{"compound": "MoSeTe", "system": "sheet, +3% biaxial strain in its plane", "method": "SevenNet-0 (machine-learned potential)", "energy relative to the unstrained structure [meV per atom]": 19.17, "average in-plane stress (tensile positive) [N/m]": 2.825}
{"compound": "ZrSiGe2", "space_group": "Pmm2, No. 25", "method": "LDA", "heat of formation [eV per atom]": 0.15}
{"compound": "Cs3RbCl4", "space_group": "I4/mmm, No. 139", "method": "GGA-PBE", "crystallographic density Dx [g/cm3]": 3.610, "mean nearest-neighbour distance [Å]": 3.590}
{"compound": "L12 Pd3Fe", "method": "GGA-PBE", "elastic constant C12 [GPa]": 141.0, "elastic constant C44 [GPa]": 92.07, "highest spin moment of any atom [Bohr magnetons]": 3.350, "VRH Poisson's ratio": 0.324, "longitudinal wave speed cL in a polycrystal [km/s]": 4.945, "isotropic aggregate VS [km/s]": 2.521, "lab value": "C44 = 90 GPa (L12 ordered (Cu3Au type), 80 K), ordered moment = 3 μB (for Fe, neutron diffraction)"}
{"compound": "SnSi5Ge6", "space_group": "Pmm2, No. 25", "method": "GFN1-xTB (tight binding)", "atomic volume [Å³ per atom]": 23.8}
{"compound": "TiSiO4", "space_group": "Cmmm, No. 65", "method": "HSEsol", "calculated band gap Eg [eV]": 2.54}
{"compound": "Ba2TiHfO6", "space_group": "Fm-3m, No. 225", "method": "revPBE", "heat of formation [eV per atom]": -3.20}
{"compound": "Mn2O3", "space_group": "Ia-3, No. 206", "method": "PET-OMat-S (machine-learned potential)", "atomic volume [Å³ per atom]": 11.1, "lab value": "volume = 10.43 Å³/atom (diffraction)"}
{"compound": "LuGa2AlSe6", "space_group": "R3, No. 146", "method": "MS2", "conduction-band effective mass [mₑ]": 0.12}
{"compound": "LiFeAs", "space_group": "P4/nmm, No. 129", "system": "AFM, alternating (001) planes", "method": "GGA-PBE", "net spin moment [μB/atom]": 0.00}
{"compound": "Hf2Mo2C3N", "space_group": "R3m", "method": "LDA", "atomic volume [Å³ per atom]": 10.8}
{"compound": "InNbN2Br2", "system": "nanosheet", "method": "HSE06", "remark": "doubtful", "E_vac − E_VBM [eV]": 6.62}
{"compound": "AsAl2BN4", "space_group": "Cm, No. 8", "method": "PET-OMAD-S (machine-learned potential)", "atomic volume [Å³ per atom]": 9.4}
{"compound": "MnFeCo2Ni4", "space_group": "Pmm2, No. 25", "method": "GGA-PBE", "net spin moment [μB/atom]": 1.38}
{"compound": "matlockite-type BaFBr", "space_group": "P4/nmm, No. 129", "method": "PBEsol+D3", "calculated minimum direct band gap [eV]": 5.042, "lab value": "optical gap = 7.6 eV (excitation spectrum threshold)"}
{"compound": "BaCaTi2O6", "space_group": "P4/mmm, No. 123", "system": "uniaxial ε_[100] = +2.25%, ε⊥ = 0", "method": "MACE-MPA-0 (machine-learned potential)", "energy relative to the unstrained structure [meV per atom]": 5.404, "axial stress under uniaxial loading (tensile positive) [GPa]": 5.950}
{"compound": "Pd2LiBi", "space_group": "Fm-3m", "method": "GGA-PBEsol", "heat of formation [eV per atom]": -0.43}
{"compound": "BaSrNiAsO6", "space_group": "F-43m", "system": "+1% uniaxial strain along [001]", "method": "GGA-PBEsol", "atomic volume [Å³ per atom]": 11.6}
{"compound": "alpha-Bi2SeO5", "method": "LDA", "conduction-band effective mass [mₑ]": 0.58}
{"compound": "L10 CoPt", "space_group": "P4/mmm", "method": "GGA-PBEsol", "bulk modulus B [GPa]": 252}
{"compound": "AlInMnNi", "space_group": "P4/mmm", "system": "+3% biaxial strain in the (001) plane, other dimensions held", "method": "MACE-MPA-0 (machine-learned potential)", "energy relative to the unstrained structure [meV per atom]": 16.23, "mean in-plane normal stress in the tension-positive convention [GPa]": 5.472}
{"compound": "NbMoN2I2", "space_group": "P-6m2", "method": "LDA (VWN)", "DOS within ~0.2 eV of EF [states/eV per atom]": 0.703}
{"compound": "RuNiAl3", "space_group": "I4mm", "system": "at 2.5 GPa", "method": "rSCAN", "DOS within ~0.2 eV of EF [states/eV per atom]": 0.300}
{"compound": "TiW3", "space_group": "P2/m", "system": "-0.75% uniaxial strain along [001]", "method": "PET-MAD-S 1.6 (machine-learned potential)", "energy relative to the unstrained structure [meV per atom]": 0.704, "axial stress under uniaxial loading (tensile positive) [GPa]": -1.861}
{"compound": "TaNb", "space_group": "P4/nmm, No. 129", "system": "(001) biaxial strain, ε = -1%", "method": "GGA-PBEsol", "calculated band gap Eg [eV]": 0.00}
{"compound": "ZnCdO2", "space_group": "P4/mmm, No. 123", "system": "(100) biaxial strain, ε = +2.4%", "method": "LDA", "calculated band gap Eg [eV]": 0.00}
{"compound": "W3GeSi5", "space_group": "Fmm2, No. 42", "system": "(001) biaxial strain, ε = +1.5%", "method": "GGA-PBEsol", "maximum first-shell Ge–neighbour separation r_max [Å]": 2.689, "out-of-plane strain ε⊥ for the (001) orientation [%]": -0.533}
{"compound": "Pt3Cd3SnSb", "space_group": "Pm, No. 6", "system": "(100) biaxial strain, ε = -1%", "method": "GGA-PBE", "unit-cell parameter a [Å]": 6.761, "unit cell dimension b [Å]": 3.751, "unit cell dimension c [Å]": 6.694, "crystallographic density Dx [g/cm3]": 11.39, "mean nearest-neighbour distance [Å]": 2.724, "minimum first-shell coordination distance d_min of Sn [Å]": 2.630}
{"compound": "GeSi3", "space_group": "Pmn21", "system": "+0.75% biaxial strain in the (001) plane", "method": "HSE06@PBE", "calculated band gap Eg [eV]": 0.95}
{"compound": "CuAuSn", "space_group": "I4/mmm", "system": "-1.5% biaxial strain in the (110) plane", "method": "PET-MAD-S 1.6 (machine-learned potential)", "atomic volume [Å³ per atom]": 18.0}
{"compound": "SnSi3O8", "space_group": "Immm", "method": "GGA-PBE", "crystallographic density Dx [g/cm3]": 4.981, "mean nearest-neighbour distance [Å]": 1.799, "unit-cell parameter a [Å]": 6.182, "unit cell dimension b [Å]": 6.320, "unit cell dimension c [Å]": 11.30}
{"compound": "Pb2SnTiO6", "space_group": "I4mm, No. 107", "method": "GGA-PBE", "conduction-band effective mass [mₑ]": 0.73}